{"formula": "Sr₂IrPt₃Ga₄", "sg": "#115", "case": "Ga_Pt⁰ defect (4-fold site), 30-atom simulation cell, with respect to the elemental phases", "xc": "PET-OMAD-S (machine-learned potential)", "formation energy [eV]": 1.53}
{"formula": "Ag₅AuO₄", "sg": "#12", "xc": "PBEsol", "density of states within about 0.4 eV of the Fermi level [states/eV per atom]": 0.513, "energy of mixing from Ag3O2 and Au3O2 in the R-3m structure [meV/atom]": -10.69}
{"formula": "AuAlSeS", "sg": "#8", "xc": "HSE06", "shear modulus (Hill average) [GPa]": 28.16, "Young's modulus (Hill average) [GPa]": 75.19, "energy of mixing from AuAlS2 and AuAlSe2 in the R-3m structure [meV/atom]": 6.567, "Poisson's ratio (Hill average)": 0.335, "longitudinal speed of sound in a polycrystal [km/s]": 4.156, "transverse speed of sound in a polycrystal [km/s]": 2.070}
{"formula": "Hf₅ZrVN₇", "sg": "#160", "xc": "PBEsol+DMFT", "remark": "not the ground state", "largest lasting moment of a d shell in the paramagnet [μB]": 1.897, "largest instantaneous moment of a d shell [μB]": 2.405}
{"formula": "FePd2Ni7", "sg": "P2/m", "case": "Cu substituting for Pd, 1 in 6", "xc": "HSE06", "remark": "doubtful: it includes the strain energy of another functional's geometry", "substitution energy [eV]": 0.36}
{"formula": "Pt3TeSSe4", "sg": "P3", "case": "neutral Te-on-Se antisite (site 2 of 2), 27-atom cell, from the pure elements", "xc": "rMS-RPBEl", "remark": "doubtful: it includes the strain energy of another functional's geometry", "formation energy [eV]": -0.07}
{"formula": "SrAg5Al7", "sg": "Cm", "case": "neutral H interstitial, 26-atom cell", "xc": "BEEF-vdW", "density of states within about 0.4 eV of the Fermi level [states/eV per atom]": 0.254}
{"formula": "MgCuAs(112̄0) surface", "sg": "#156", "case": "thickness t = 8.2 Å", "xc": "AM05", "calculated band gap [eV]": 0.20}
{"formula": "TiNb₇Al₄C₄", "sg": "#156", "xc": "WC+SOC", "density of states within about 0.4 eV of the Fermi level [states/eV per atom]": 0.380}
{"formula": "PtAgF₄", "sg": "#69", "xc": "SOGGA", "density of states within about 0.4 eV of the Fermi level [states/eV per atom]": 1.021}
{"formula": "CeAl", "sg": "#63", "xc": "HSE12", "density of states within about 0.2 eV of the Fermi level [states/eV per atom]": 0.243, "spin polarisation near the Fermi level [%]": 19.23, "largest spin moment on one atom [μB]": 0.978, "expt.": "ordered moment 1.72 μB (polycrystal, for Ce, neutron scattering)"}
{"formula": "double perovskite Sr₂AlNbO₆", "case": "Zr_Sr defect, sublattice concentration 1/8", "xc": "HSE06", "remark": "doubtful: the result may have an error that comes from the set-up or the analysis", "mean distance from the doped site to its 12 nearest neighbours [Å]": 2.673}